DFT results

Compound & Symmetry & Case & Functional & Remark & Result & measured \\
\hline
FeRu2Si(110) surface & Fm-3m, no. 225 & 4.2 Å film & DFT-PBEsol & - & magnetic moment 0.81 Bohr magnetons per atom & - \\
ZrTiC2 & P4/mmm & (110) surface, 9.1 Å film & DFT (LDA) & doubtful: it includes the strain energy of another functional's geometry & surface energy σ 1.85 J m⁻² & - \\
As7Ga2In6P & Pm, no. 6 & - & rVV10 & - & theoretical energy separation between the highest filled and lowest empty states 0.000 eV & - \\
CuHgI4Li & P222, no. 16 & - & PBE+D3(BJ) & - & isotropic aggregate V_P 2.317 km/s; isotropic aggregate V_S 1.152 km/s; Debye temperature Θ_D from the average sound velocity 119.0 K & - \\
Mg3O2S2Zn & Cmmm, no. 65 & - & BLYP+D3 & - & isotropic aggregate V_S 4.092 km/s; Debye temperature Θ_D from the average sound velocity 554.3 K & - \\
orthorhombic magnesium germanium nitride(100) surface & Pna2_1, no. 33 & 8.3 Å film & HSE06@PBE & - & theoretical band gap 2.45 eV & MgGeN2 (Pna21): band gap = 4.28 eV (film, optical transmittance) \\
BeF6Pd & R-3, no. 148 & - & SevenNet-0 (machine-learned potential) & - & average volume per atom 11.0 Å^3/atom & - \\
lanthanum tritelluride (LaTe3) & Cmcm, no. 63 & sheet, 2 layers & PBE+D3(BJ) & - & average nearest-neighbor distance ⟨d_NN⟩ 3.168 Å; distance between the outermost atomic planes 22.46 Å; mean spacing of neighbouring layers 13.02 Å & - \\
N2ScY & - & (11-20) film, about 8 Å thick, with Bi for the outermost Sc & DFT-PBE & - & EA 1.80 eV & - \\
AgAlSSe(010) surface & Cc, no. 9 & 12.5 Å film & HSE03 & - & theoretical E_g (direct) 2.578 eV & - \\
CuPt-ordered GaAs0.5Sb0.5 & R3m, no. 160 & - & DFT-PBEsol & doubtful & near-Fermi-level density of states (DOS, window half-width ≈ 0.2 eV) 0.023 states/eV per atom & - \\
NbS4W & Pm, no. 6 & sheet, 1 layer & DFT-r2SCAN & - & E_vac − E_F 6.05 eV & - \\